[mBEEF] L12 Mn3Ge (space group Pm-3m), +2% biaxial strain in the (001) plane, other dimensions held (remark: doubtful: the cells may be in different spin or electronic states, so their differences needn't come from the stated change): density of states within about 0.2 eV of the Fermi level = 0.850 states/eV per atom, mean Fermi velocity = 1.848 10⁵ m/s, spin polarisation near the Fermi level = -20.39 %, largest spin moment on one atom = 2.924 μB, energy relative to the unstrained cell = 9.815 meV/atom, mean in-plane stress, positive in tension = -3.704 GPa; vs measured: unstrained Mn3Ge (Pm-3m): ordered moment = 0.87 μB (powder, for Mn, saturation magnetisation per Mn)
[vdW-DF-cx] MgHfPtPd (space group F4̄3m): density of states within about 0.2 eV of the Fermi level = 0.539 states/eV per atom, mean Fermi velocity = 6.118 10⁵ m/s
[LAK] NbW (space group Cmme): density of states within about 0.2 eV of the Fermi level = 0.681 states/eV per atom, mean Fermi velocity = 5.722 10⁵ m/s
[MS-PBEl] TiCoAgCu (space group F4̄3m): density of states within about 0.2 eV of the Fermi level = 0.516 states/eV per atom, mean Fermi velocity = 3.824 10⁵ m/s, spin polarisation near the Fermi level = 31.58 %, largest spin moment on one atom = 1.605 μB
[r²SCAN] TiCu₂ (space group P6/mmm), lattice fixed to that of TiAg₂: density of states within about 0.2 eV of the Fermi level = 0.919 states/eV per atom, mean Fermi velocity = 3.497 10⁵ m/s
[LDA] CdN₂ (space group P6/mmm): density of states within about 0.2 eV of the Fermi level = 0.265 states/eV per atom, mean Fermi velocity = 3.549 10⁵ m/s
[GGA-PBEsol] ZrCu₅ (space group P6/mmm): density of states within about 0.2 eV of the Fermi level = 0.861 states/eV per atom, Drude plasma energy (mean over directions) = 4.494 eV, Drude plasma energy (in the basal plane) = 4.178 eV, Drude plasma energy (along c) = 5.067 eV, resistivity times mean free path, ρλ (mean over directions) = 8.660 10⁻¹⁶ Ω m², resistivity times mean free path, ρλ (in the basal plane) = 9.734 10⁻¹⁶ Ω m²
[HSE] PbBeSnTe₃ (space group Imm2): density of states within about 0.2 eV of the Fermi level = 0.083 states/eV per atom
[HISS] YNiB2 (space group Amm2), at 2 GPa: density of states within about 0.2 eV of the Fermi level = 0.317 states/eV per atom, mean Fermi velocity = 4.340 10⁵ m/s
[HSE12s] Sc₂ZrS₄ (space group Cmmm): density of states within about 0.2 eV of the Fermi level = 0.348 states/eV per atom
[HSE12s+SOC] LaZn2AlGe (space group Imm2): density of states within about 0.2 eV of the Fermi level = 0.247 states/eV per atom
[GGA-PBEsol] Sc₂TiSnN (space group P4/mmm): density of states within about 0.2 eV of the Fermi level = 0.832 states/eV per atom, shear modulus (Hill average) = 75.00 GPa, Young's modulus (Hill average) = 188.8 GPa, elastic constant C11 = 219.7 GPa, elastic constant C12 = 61.23 GPa, elastic constant C13 = 86.66 GPa
[GGA-PBEsol] SrCaPt₃Zn (space group R3m), pressure: 10 GPa: density of states within about 0.2 eV of the Fermi level = 0.262 states/eV per atom
[AM05] C54 titanium disilicide, ε_biax = -2.4% in the (001) plane: density of states within about 0.2 eV of the Fermi level = 0.362 states/eV per atom, energy relative to the unstrained cell = 19.77 meV/atom, mean in-plane stress, positive in tension = -10.24 GPa
[HSE] AgIn₄ (space group C2/m): density of states within about 0.2 eV of the Fermi level = 0.352 states/eV per atom
[LDA] Pb₂HgSeTe₂ (space group Imm2): density of states within about 0.2 eV of the Fermi level = 0.327 states/eV per atom
[HSE] Ba₂IrZnN (space group P4/mmm): density of states within about 0.2 eV of the Fermi level = 0.299 states/eV per atom
[r2SCAN+rVV10] Ag2CuAl3 (space group Cmmm), on the lattice of Ru2CuAl3: density of states within about 0.2 eV of the Fermi level = 0.253 states/eV per atom
[r2SCAN+D3(BJ)-ATM] V5Ge (space group Cmmm), at 15 GPa: density of states within about 0.2 eV of the Fermi level = 0.771 states/eV per atom
[WC] Ti₆C (space group Cmmm), lattice fixed to that of Ti₆O: density of states within about 0.2 eV of the Fermi level = 0.819 states/eV per atom
[r²SCAN] Pd₂Au₂Sn (space group I4/mmm): density of states within about 0.2 eV of the Fermi level = 0.340 states/eV per atom, Drude plasma energy (mean over directions) = 6.362 eV, Drude plasma energy (in the basal plane) = 6.927 eV, Drude plasma energy (along c) = 5.044 eV, resistivity times mean free path, ρλ (mean over directions) = 11.16 10⁻¹⁶ Ω m², resistivity times mean free path, ρλ (in the basal plane) = 9.465 10⁻¹⁶ Ω m²
[MS0] RhAg₄ (space group I4/m): density of states within about 0.2 eV of the Fermi level = 0.486 states/eV per atom
[HSE] BaSrAg2Ga2 (space group P-3m1): density of states within about 0.2 eV of the Fermi level = 0.739 states/eV per atom
[GGA-PBEsol] NaIrF₆ (space group R3̄), +3% uniaxial deformation along [11̄00], cell otherwise fixed (remark: doubtful: it relaxed to a cell whose proportions differ from the given one's by over 8%): density of states within about 0.2 eV of the Fermi level = 0.963 states/eV per atom, spin polarisation near the Fermi level = -100 %, largest spin moment on one atom = 0.994 μB, energy relative to the unstrained cell = 0.563 meV/atom, uniaxial stress, positive in tension = 0.322 GPa
[HISS] NiPSe (space group Pmn2₁): density of states within about 0.2 eV of the Fermi level = 0.342 states/eV per atom
[HISS] Hf2Ta2CN2 (space group Imm2): density of states within about 0.2 eV of the Fermi level = 0.227 states/eV per atom
[HSEsol] Y₂Ru₂Zn (space group Immm), strained +3.6% in shear between [010] and [100]: density of states within about 0.2 eV of the Fermi level = 0.440 states/eV per atom, energy relative to the unstrained cell = 3.609 meV/atom, shear stress = 1.652 GPa
[r²SCAN] Ba₄N₃F (space group Pm3̄m): density of states within about 0.2 eV of the Fermi level = 1.358 states/eV per atom
[r2SCAN+SOC] AgAuIn2 (space group P4/mmm), at 10 GPa: density of states within about 0.2 eV of the Fermi level = 0.261 states/eV per atom
[r²SCAN] YAuNi (space group Imma), lattice fixed to that of YPtNi: density of states within about 0.2 eV of the Fermi level = 0.580 states/eV per atom, Drude plasma energy (mean over directions) = 3.853 eV, resistivity times mean free path, ρλ (mean over directions) = 14.27 10⁻¹⁶ Ω m²
[MS2] ZrAuAl₅ (space group P4/mmm): density of states within about 0.2 eV of the Fermi level = 0.430 states/eV per atom
[vdW-DF-cx] NbRh (space group P4/mmm), strained +2.4% in shear between [100] and [001]: density of states within about 0.2 eV of the Fermi level = 0.824 states/eV per atom, mean Fermi velocity = 6.076 10⁵ m/s, energy relative to the unstrained cell = 3.409 meV/atom, shear stress = 2.874 GPa